Calculated properties

- Pt11Al5 (P2/m): HISS D(E) averaged from about 0.4 eV below to about 0.4 eV above EF 0.269 states/eV per atom
- LaYRu4 (No. 216), neutral antisite ruthenium on the yttrium sublattice, 24-atom cell, from the pure elements: PET-OMAD-S (machine-learned potential) energy of formation 3.57 eV
- ordered BaMg0.5Zn1.5Si2 (No. 115): LDA D(E) averaged from about 0.4 eV below to about 0.4 eV above EF 0.253 states/eV per atom
- Ti7VCN7 (R3m): PET-MAD-S 1.6 (machine-learned potential) elastic stiffness coefficient c44 189.4 GPa, VRH Poisson's ratio 0.248
- (10-10) ordered Mg0.5Zn0.5HfPt2 surface (No. 166), 6.5 Å film: HISS calculated band-gap energy 0.00 eV
- YNiAl3 (No. 62): GGA-PBEsol formation energy -0.62 eV per atom; vs measured: formation enthalpy = -299 kJ/mol, or -0.6198 eV/atom (high-temperature direct synthesis calorimetry)
- Hf4TiN5 (I4/m), (001) surface, 6.7 Å film: HSE calculated band-gap energy 0.00 eV
- CaIrO4 (P21/c): GGA-PBEsol vL (polycrystal) 5.526 km s⁻¹, shear sound speed (polycrystalline) 2.981 km s⁻¹, ΘD (elastic) 438.1 K
- Sn3ZnO4 (No. 38), nanosheet, 1 layer: rVV10 formation energy -1.25 eV per atom
- Fe3Ni4Al (I4/mmm): GGA-PBEsol volume per atom 11.0 Å³/atom
- Ti4Cu2O (Fd-3m): PBEsol+DMFT largest persistent d-electron local moment in the paramagnet 0.435 μ_B, largest instantaneous d-shell moment m_inst 1.688 μ_B
- Pu4BiSb3 (No. 221): GGA-PBEsol (remark: doubtful) formation energy -0.64 eV per atom
- (110) ScTiO surface (No. 129), 8.9 Å film: GGA-PBEsol D(E) averaged from about 0.2 eV below to about 0.2 eV above EF 0.864 states/eV per atom
- ordered Sc2AsSe0.5S0.5 (No. 10), neutral arsenic monovacancy (site 1 of 2), 32-atom cell: LDA D(E) averaged from about 0.4 eV below to about 0.4 eV above EF 0.467 states/eV per atom
- NpAl4 (Imma): r²SCAN (remark: not the ground state) volume per atom 18.9 Å³/atom
- Ca2MgNi2 (No. 127), neutral nickel monovacancy, 30-atom cell: HSE D(E) averaged from about 0.4 eV below to about 0.4 eV above EF 0.459 states/eV per atom
- Pd4Ag3Cu (No. 12), nickel dopant on a palladium site, 1 in 16: HSE D(E) averaged from about 0.4 eV below to about 0.4 eV above EF 0.323 states/eV per atom
- Zr3WN6 (Cmc21), V substituting for W, 1 in 4: r²SCAN energy of substitution 0.29 eV
- Ca3Mg5C16 (No. 69): HSE density 2.066 g cm⁻³, mean NN distance 1.594 Å, length of lattice vector a 10.30 Å, lattice parameter b 11.06 Å, lattice parameter c 12.26 Å, mean Mg–neighbor distance (2 nearest neighbors) 2.160 Å
- SrSnF6 (Fm-3m), (001) surface, 13.1 Å film: r2SCAN+D3(BJ) IP 9.38 eV
- Pd5SnTe2 (No. 139), nanosheet, 2 layers: optB88-vdW electron work function 4.35 eV
- GaAs (No. 36): r2SCAN+D4 volume per atom 22.5 Å³/atom; vs measured: GaAs (F-43m): volume = 22.59 Å³/atom (diffraction)
- Ge6SiC (No. 1), neutral germanium monovacancy (site 6 of 6), 32-atom cell, from the pure elements: LDA (remark: doubtful: it includes the strain energy of another functional's geometry) energy of formation 1.21 eV
- MgBi2O6 (P42/mnm), Re substituting for Bi, 1 in 8: HSE (remark: doubtful: it includes the strain energy of another functional's geometry) energy of substitution -3.54 eV